{"formula": "LiOH", "sg": "P4/nmm", "xc": "DFT-r2SCAN", "highest Γ-point phonon frequency without LO–TO splitting [cm⁻¹]": 3844, "ν (strongest IR line) [cm⁻¹]": 372, "strongest IR peak intensity normalized to the sum of all IR intensities [%]": 45, "maximum IR mode intensity [km/mol per formula unit]": 445, "total IR intensity per unit volume [km/mol per Å³]": 37.53, "lab value": "highest zone-centre phonon = 3678 cm⁻¹ (powder, infrared absorption)"}
{"formula": "SrCaSn2S4", "sg": "P4mm", "xc": "DFT-r2SCAN", "V/N [Å^3/atom]": 25.2}
{"formula": "strontium silver tin telluride SrAg2Sn2Te4", "sg": "R-3m", "xc": "DFT-r2SCAN", "ΔEf [eV per atom]": -0.56}
{"formula": "Tl2BaF4", "sg": "I4/mmm", "xc": "DFT-r2SCAN", "εs": 11.7}
{"formula": "CaNi5", "sg": "P6/mmm", "xc": "DFT-r2SCAN", "rms electron velocity at the Fermi level [10⁵ m/s]": 3.41, "majority-spin plasma frequency squared minus minority-spin plasma frequency squared [eV²]": 2.7}
{"formula": "Sc-Mg-Zr compound ScMg2Zr2", "sg": "I4/mmm", "xc": "DFT-r2SCAN", "ΔEf [eV per atom]": 0.00}
{"formula": "LiHg3", "sg": "P63/mmc", "xc": "r2SCAN+rVV10", "largest principal plasma frequency [eV]": 7.88, "plasma frequency anisotropy (ωp,max − ωp,min) [eV]": 1.61}
{"formula": "tetragonal TlF", "sg": "P4/nmm", "xc": "rev-vdW-DF2", "ΔEf [eV per atom]": -1.77, "lab value": "TlF (Pbcm): formation enthalpy = -324.7 kJ/mol (298 K)"}
{"formula": "Pb2OClF", "sg": "Cmme", "xc": "DFT-r2SCAN", "optical permittivity ε_opt": 4.42, "lowest optical phonon frequency [cm⁻¹]": 55, "wavenumber of the highest vibrational mode at the Brillouin zone center with TO–LO splitting [cm⁻¹]": 463}
{"formula": "tantalum vanadium oxide TaVO5", "sg": "P4/n", "xc": "DFT-r2SCAN", "V/N [Å^3/atom]": 13.0, "lab value": "TaVO5 (Pnma): volume = 16.19 Å³/atom (diffraction)"}
{"formula": "bismuth orthovanadate", "sg": "P2_1", "case": "spin polarisation off", "xc": "r2SCAN+D3", "calculated energy gap [eV]": 2.05}
{"formula": "rubidium thallium fluoride Rb3TlF6", "sg": "Fm-3m", "xc": "DFT-r2SCAN", "V/N [Å^3/atom]": 21.6, "lab value": "Rb3TlF6 (I4/mmm): volume = 20.11 Å³/atom (diffraction)"}
{"formula": "lithium cadmium antimonide Li2CdSb", "sg": "Fm-3m", "xc": "r2SCAN, from the Fermi surface", "average plasma frequency [eV]": 6.44}
{"formula": "barium calcium lead hydride BaCa2PbH2", "sg": "P-3m1", "xc": "DFT-HSE06", "bandgap calculated with the HSE06 hybrid functional [eV]": 0.81}
{"formula": "Bi2AuGeTe5", "sg": "P2/m", "xc": "r2SCAN+rVV10", "net magnetic moment μ [μB per atom]": 0.00}
{"formula": "C3H3O3N3", "sg": "R32", "xc": "DFT-HSE06", "calculated energy gap [eV]": 6.48}
{"formula": "Ca3C3S", "sg": "Aem2", "xc": "BEEF-vdW", "theoretical density [g/cc]": 2.56}
{"formula": "AgScS2", "sg": "I41md", "xc": "DFT-r2SCAN", "ΔEf [eV per atom]": -1.38}
{"formula": "potassium yttrium sulfide KYS2", "sg": "R-3m", "xc": "G₀W₀@r2SCAN", "minimum over k of Ec(k) − Ev(k) in r2SCAN-based G0W0 [eV]": 4.91, "r2SCAN-based G0W0 direct–fundamental gap difference [eV]": 0.79}
{"formula": "calcium palladium arsenide CaPdAs", "sg": "P-6m2", "xc": "DFT-r2SCAN", "net magnetic moment μ [μB per atom]": 0.00}
{"formula": "ammonia gallane", "sg": "Pmn2_1", "xc": "HSE06+D3", "calculated energy gap [eV]": 6.16}
{"formula": "KWO3(OH)·H2O", "sg": "P2_1", "xc": "r2SCAN+rVV10", "net magnetic moment μ [μB per atom]": 0.00}
{"formula": "tetragonal lead titanium oxide", "case": "temperature: 300, bands: hse06, carriers: holes, doping: 19", "xc": "phonons at Γ and the response to a field (r2SCAN)", "static dielectric constant used in AMSET": 40.1, "effective PO phonon energy ħω_PO [meV]": 59}
{"formula": "Mg-Rh compound Mg2Rh", "sg": "I4/mmm", "xc": "DFT-r2SCAN", "bulk resistivity at room temperature [micro-ohm cm]": 6.1}
{"formula": "CsCl-type LaIn", "sg": "Pm-3m", "xc": "phonons alone in r2SCAN, at 300 K", "electron MFP at 300 K from r²SCAN [nm]": 8.8}
{"formula": "Rb3Pb3BiO6", "sg": "R3", "xc": "DFT-r2SCAN", "V/N [Å^3/atom]": 26.1}
{"formula": "zirconium copper germanide ZrCuGe2", "sg": "P4/nmm", "xc": "DFT-r2SCAN", "theoretical density [g/cc]": 7.55, "signed distance to the hull of all other phases (positive above) [meV per atom]": -15, "cohesive energy (E_coh) [eV per atom]": 4.84, "DOS at the Fermi level [per eV per atom]": 0.40}
{"formula": "Al4SiTe4", "sg": "I-4", "xc": "DFT-PBE", "calculated energy gap [eV]": 1.64}
{"formula": "vacancy-ordered double perovskite cesium hexaiodoplatinate", "case": "temperature: 300, doping: 20", "xc": "a constant relaxation time in r2SCAN with spin-orbit coupling", "thermopower at 300 K for electron doping of 10²⁰ cm⁻³ within the constant scattering time approximation [μV K⁻¹]": -105, "p-type Seebeck coefficient S (CRTA, p = 10²⁰ cm⁻³, T = 300 K) [μV K⁻¹]": 191}
{"formula": "calcium lead titanium oxide CaPbTi2O6", "sg": "R3", "xc": "DFT-HSE06", "calculated min. direct gap [eV]": 3.55, "calculated Eg (with SOC) [eV]": 3.38}
{"formula": "strontium zinc bromide Sr2Zn2Br", "sg": "P6_3/mmc", "xc": "DFT-PBEsol", "electrical resistivity of a square nanowire 8 nm wide at 300 K [micro-ohm cm]": 32.7}
{"formula": "lithium magnesium aluminum silicide Li5MgAlSi", "sg": "R3m", "xc": "DFT-r2SCAN", "theoretical density [g/cc]": 1.44, "signed distance to the hull of all other phases (positive above) [meV per atom]": 63, "cohesive energy (E_coh) [eV per atom]": 2.39, "DOS at the Fermi level [per eV per atom]": 0.31}